First-principles data

At the DFT-PBE level, the (100) epsilon-Au₃In surface (d_slab = 9.4 Å) (remark: doubtful: it includes the strain energy of another functional's geometry) shows a surface energy of 0.71 J/m².

At the DFT-PBE level, the (11-20) Ag₅In₃ surface in P-3m1, trigonal (d_slab = 7.8 Å) shows a work function of 4.07 eV.

According to MACE-MPA-0 (machine-learned potential), Cu₂MnNiAs₂ in P2₁/m, monoclinic has a bulk modulus of 70 GPa.

At the DFT-PBE level, the neutral point defect Al(Cu) in AuCuAl₄ in I422, tetragonal (relative to the pure elements, supercell of 24 atoms) (remark: doubtful: it includes the strain energy of another functional's geometry) shows a defect formation energy of 0.53 eV.

At the DFT (LDA) level, Ga3PAsSb in Imm2 (remark: without LO-TO splitting) shows a top optical phonon of 339 cm⁻¹.

At the PET-OMat-S (machine-learned potential) level, the (110) Cs₂NiO₂ surface in I4/mmm, tetragonal (d_slab = 6.2 Å) shows a surface energy of 0.12 J/m².

According to PBE+D3(BJ), Hf3SSe5 in Cm has a shear modulus (Hill average) of 26.77 GPa, a Young's modulus (Hill average) of 64.47 GPa and a Poisson's ratio (Hill average) of 0.204.

At the HSE06@PBE level, MoSTe in R3m, rhombohedral shows a calculated smallest direct gap of 1.831 eV.

At the DFT-PBE level, the (11-20) CoAg surface in P-6m2, hexagonal (d_slab = 9.5 Å) shows a spin polarisation near the Fermi level of -76.66 % and a largest spin moment on one atom of 1.860 μB.

According to MACE-MPA-0 (machine-learned potential), the (010) ordered In₀.₂₅Ga₀.₇₅P surface in Cm, monoclinic (d_slab = 9.8 Å) has a surface energy of 0.65 J/m².

According to DFT (r2SCAN), Lu₈Te in P-62m, hexagonal has a volume of 28.4 Å³ per atom. When it is measured, the volume is 28.74 Å³/atom (diffraction).

At the DFT-PBEsol level, a (10-10)-oriented film of zinc oxide (ZnO) (thickness ≈ 8 Å, Te substituted for the outermost O) shows a mean distance to the nearest neighbour of 2.065 Å, a height between the outermost atoms of 8.892 Å and a distance from a replaced site to the nearest atom of the rest of the film of 2.634 Å.

According to PBE0@PBE, ordered Na₀.₅Li₀.₅Ta₀.₅Nb₀.₅S₃ in R3, rhombohedral has a calculated band gap of 2.50 eV.

At the PW91 level, a (001)-oriented surface of brezinaite (Cr₃S₄) in C2/m, monoclinic (d_slab = 10.8 Å) shows a surface energy of 1.42 J/m².

At the HSE06@PBE level, TaNbO₅ in Pmc2₁, orthorhombic shows a calculated widest gap near the Fermi level of 3.792 eV and a calculated gap between filled and empty levels of 3.792 eV.

At the DFT-PBE level, the (010) CoCuGeSi surface in Pmn2₁, orthorhombic (d_slab = 5.6 Å) shows a density of states within about 0.2 eV of the Fermi level of 0.732 states/eV per atom.

At the rSCAN level, the point defect Co(Ru) in marcasite-type ruthenium diantimonide in Pnnm, orthorhombic (1 of 8 replaced) (remark: doubtful: it includes the strain energy of another functional's geometry) shows a substitution energy of 0.60 eV.

At the DFT-PBEsol level, HfMoP2 in Imm2 shows a density of states within about 0.2 eV of the Fermi level of 0.201 states/eV per atom and a mean Fermi velocity of 2.996 10⁵ m/s.

According to PET-OMat-S+D3(BJ) (machine-learned potential), the (110) anatase-type zirconia surface (d_slab = 7.1 Å) has a surface energy of 1.84 J/m². Experiment gives ZrO2 (amorphous) a mean surface energy of 0.7 J/m² (surface enthalpy, derived from experimental data).

According to DFT-PBE, ordered NaBiS₁.₅Te₀.₅ in Cm, monoclinic has a lattice constant a of 14.28 Å, a lattice constant b of 4.175 Å, a lattice constant c of 7.257 Å, a density of 5.355 g/cm³, a mean distance to the nearest neighbour of 2.868 Å and a β of the conventional cell of 99.50 °.

According to DFT (LDA), the (010) surface of Ru2SnSeS2 in Pc (18.1 Å film) has a work function of 4.42 eV.

At the LAK level, Ge₂SiN₄ in Imma, orthorhombic shows a calculated widest gap near the Fermi level of 3.307 eV and a calculated gap between filled and empty levels of 3.307 eV.

At the DFT-PBEsol level, the (10-10) surface of HgZnS2 in P63mc (10.2 Å film) shows a calculated smallest direct gap of 0.727 eV.

At the DFT-PBEsol level, ordered Hf₀.₅Zr₀.₅O₂ in I4₁/a, tetragonal shows a volume of 11.0 Å³ per atom.

At the DFT-PBE level, the (010) In₂GaAs₃ surface in Cc, monoclinic (d_slab = 19.0 Å) (remark: doubtful: it includes the strain energy of another functional's geometry) shows a surface energy of 0.48 J/m².

At the WC level, the (100) Ru₂CoCuAl₂ surface in Cmmm, orthorhombic (d_slab = 6.2 Å) shows a work function of 4.63 eV.

At the DFT (r2SCAN) level, the neutral point defect v(Se) (site 1 of 2) in Hg₆SSe₂Te₃ in P3m1, trigonal (36 atoms/cell) shows a mean outward shift of the defect site's first shell of neighbours of 0.016 Å and a largest shift of a host atom of 1.949 Å.

According to PBE+D3(BJ), the (010) surface of In2AlPAs2 in Cm (8.3 Å film) (remark: doubtful: it includes the strain energy of another functional's geometry) has a surface energy of 0.79 J/m².

According to SCAN, a 2D slab of ordered GeTe₀.₂₅Se₀.₇₅ has an ionization potential of 4.55 eV.

At the HSE06@PBE level, the (010) ordered Cd₀.₇₅Zn₀.₂₅Se surface in Cm, monoclinic (d_slab = 8.4 Å) shows a calculated band gap of 2.49 eV.

According to MACE-MPA-0 (machine-learned potential), the neutral point defect v(O) (site 1 of 3) in RbLaRu₂O₆ in P4/mmm, tetragonal (relative to the pure elements, supercell of 30 atoms) has a defect formation energy of 2.67 eV.

According to DFT-PBE, the neutral point defect v(Si) (site 1 of 5) in ordered WGe₀.₂₅Si₁.₇₅ in Amm2, orthorhombic (24 atoms/cell) has a mean outward shift of the defect site's first shell of neighbours of -0.033 Å and a largest shift of a host atom of 0.181 Å.